PBEsol gives ordered As₀.₅Sb₀.₅Ta₀.₂₅Nb₀.₇₅Ge (space group I4mm) a density of 8.947 g/cm3, a mean NN distance of 2.692 Å, a unit cell dimension a of 5.123 Å, a c-axis length of 16.17 Å and a mean As-site bond distance (CN = 17) of 3.258 Å. PBE gives rutile VO2 (space group P42/mnm) a density of 4.603 g/cm3, a mean NN distance of 1.926 Å, a unit cell dimension a of 4.588 Å, a c-axis length of 2.844 Å and a mean V-site bond distance (CN = 6) of 1.932 Å. Experiment gives it a density of 4.65 g/cm³ (C4 (rutile type)) and a = 4.54 Å (rutile, X-ray diffraction). PBEsol gives monoclinic ZrO₂ a density of 5.856 g/cm3, a mean NN distance of 2.084 Å, a unit cell dimension a of 5.131 Å, a b lattice parameter of 5.215 Å, a c-axis length of 5.297 Å and a conventional-cell β of 99.59 deg. As measured, ZrO2 (P21/c) has a density of 5.82 g/cm³ (baddeleyite, measured specific gravity, natural mineral) and a = 5.145, b = 5.208 Å (monoclinic (baddeleyite), on the paper's own axes). PBEsol predicts that Tl₂InBiF₆ (space group Fm3̄m) has a density of 6.791 g/cm3, a mean NN distance of 2.487 Å, a unit cell dimension a of 9.390 Å and a mean Bi-site bond distance (CN = 6) of 2.255 Å. PBE predicts that Cs₂TlAsBr₆ (space group Fm3̄m) has a density of 4.298 g/cm3, a mean NN distance of 3.014 Å, a unit cell dimension a of 11.65 Å and a mean As-site bond distance (CN = 6) of 2.676 Å. PBEsol gives BiSe3 (space group R3m) a density of 7.484 g/cm3, a mean NN distance of 2.915 Å, a unit cell dimension a of 3.912 Å, a c-axis length of 22.40 Å and a mean Se-site bond distance (CN = 6) of 2.926 Å. PBEsol gives La₂CrO₆ (space group I4̄2m) a density of 5.086 g/cm3, a mean NN distance of 1.981 Å, a unit cell dimension a of 4.239 Å, a c-axis length of 15.47 Å and a mean Cr-site bond distance (CN = 4) of 1.642 Å. PBEsol gives BaPbGe₂O₆ (space group P4/mmm) a density of 8.324 g/cm3, a mean NN distance of 2.092 Å, a unit cell dimension a of 3.884 Å, a c-axis length of 7.747 Å and a mean Ge-site bond distance (CN = 6) of 1.940 Å. PBEsol predicts that YTiSi (space group P4/nmm) has a density of 4.574 g/cm3, a mean NN distance of 2.762 Å, a unit cell dimension a of 3.993 Å, a c-axis length of 7.508 Å and a mean Ti-site bond distance (CN = 4) of 2.676 Å. Experiment gives it a = 4.029 Å (powder X-ray diffraction). PBEsol gives HfSi (space group Cmmm) a density of 10.09 g/cm3, a mean NN distance of 2.716 Å, a unit cell dimension a of 3.858 Å, a b lattice parameter of 4.608 Å, a c-axis length of 3.825 Å and a mean Hf-site bond distance (CN = 12) of 2.905 Å. As measured, HfSi (FeB type, Pnma) has a density of 10.27 g/cm³. PBEsol predicts that TiS2 (space group Fm-3m) (at 4 GPa) has a density of 3.717 g/cm3, a mean NN distance of 2.533 Å and a minimum Ti–neighbor distance d_min of 2.533 Å. Experiment gives TiS2 (P-3m1) at ambient pressure a density of 3.22 g/cm³ (approximate). PBEsol predicts that Hg₆SeS₂Te₃ (space group P31m) has a density of 7.871 g/cm3, a mean NN distance of 2.631 Å, a unit cell dimension a of 7.630 Å, a c-axis length of 7.237 Å and a mean Hg-site bond distance (CN = 4) of 2.708 Å. PBEsol predicts that Mg2Te3O8 (space group C2/c) has a density of 4.958 g/cm3, a mean NN distance of 1.935 Å, a unit cell dimension a of 12.56 Å, a b lattice parameter of 5.233 Å, a c-axis length of 11.52 Å and a conventional-cell β of 98.40 deg. Experiment gives it a = 12.603, b = 5.225, c = 11.633 Å (single crystal, single-crystal X-ray diffraction, on the paper's own axes). PBE gives Ga3O4 (space group Fd-3m) (-0.8% uniaxial strain along [001]) a density of 5.692 g/cm3, a mean NN distance of 2.042 Å, a shortest Ga nearest-neighbour distance of 2.041 Å, a d_max from Ga to its first coordination shell of 2.055 Å and a mean lateral strain ε_lat of 0.303 %. PBEsol gives Pb2SnSe3 (space group P-3m1) a density of 7.731 g/cm3, a mean NN distance of 3.009 Å, a unit cell dimension a of 4.267 Å, a c-axis length of 10.49 Å and a mean Se-site bond distance (CN = 6) of 3.021 Å. PBE predicts that TiNbO₄ (space group Pmn2₁) has a density of 5.002 g/cm3, a mean NN distance of 1.989 Å, a unit cell dimension a of 2.982 Å, a b lattice parameter of 9.551 Å, a c-axis length of 4.774 Å and a mean Nb-site bond distance (CN = 6) of 2.038 Å. PBEsol predicts that Lu₂Si₂O₇ (space group Fd3̄m) has a density of 7.978 g/cm3, a mean NN distance of 1.882 Å, a unit cell dimension a of 9.520 Å and a mean Si-site bond distance (CN = 6) of 1.815 Å. Measurements on Lu2Si2O7 (thortveitite type, monoclinic, C2/m) find a density of 6.23 g/cm³. PBE predicts that Sn₂CTe₆ (space group C222) has a density of 4.178 g/cm3, a mean NN distance of 2.496 Å, a unit cell dimension a of 7.177 Å, a b lattice parameter of 14.41 Å, a c-axis length of 7.803 Å and a mean first-shell distance at the Te site of 2.530 Å. r2SCAN predicts that MgLaYO₄ (space group I4mm) has a density of 5.884 g/cm3, a mean NN distance of 2.072 Å, a unit cell dimension a of 3.829 Å, a c-axis length of 12.17 Å and a mean Y-site bond distance (CN = 5) of 2.408 Å. PBEsol gives AuAgIn (space group P6₃/mmc) a density of 12.61 g/cm3, a mean NN distance of 2.771 Å, a unit cell dimension a of 4.736 Å, a c-axis length of 5.689 Å and a mean Ag-site bond distance (CN = 11) of 2.944 Å. PBEsol predicts that NaMnH3 (space group Pm-3m) (remark: not the ground state) has a density of 2.668 g/cm3, a mean NN distance of 2.000 Å, a unit cell dimension a of 3.693 Å and a mean Na-site bond distance (CN = 12) of 2.612 Å. PBEsol predicts that CuAl₂ (space group I4/mmm) has a density of 4.558 g/cm3, a mean NN distance of 2.602 Å, a unit cell dimension a of 2.772 Å, a c-axis length of 11.14 Å and a mean Cu-site bond distance (CN = 14) of 2.830 Å. Experiment gives it a = 4.04, c = 5.8 Å (θ', tetragonal, precipitate in Al-Li alloys). Experiment gives CuAl2 (θ, tetragonal, I4/mcm) a density of 4.34 g/cm³. PBEsol predicts that Mg₃P₂ (space group Pn3̄m) has a density of 2.093 g/cm3, a mean NN distance of 2.590 Å, a unit cell dimension a of 5.982 Å and a mean Mg-site bond distance (CN = 4) of 2.590 Å. As measured, it has a = 5.92 Å (diffraction). As measured, Mg3P2 (anti-Mn2O3 type, Ia-3) has a density of 2.06 g/cm³ (298 K). PBE gives NaZrS₂ (space group R3m) a density of 3.646 g/cm3, a mean NN distance of 2.676 Å, a unit cell dimension a of 3.656 Å, a c-axis length of 21.05 Å and a mean Na-site bond distance (CN = 6) of 2.878 Å.